Calculated properties

In the lab, GeO2 (P42/mnm) shows a volume of 9.22 Å³/atom (diffraction). When GeO2 (Pbcn) is calculated with r²SCAN, the cell volume per atom is 9.2 Å3/atom.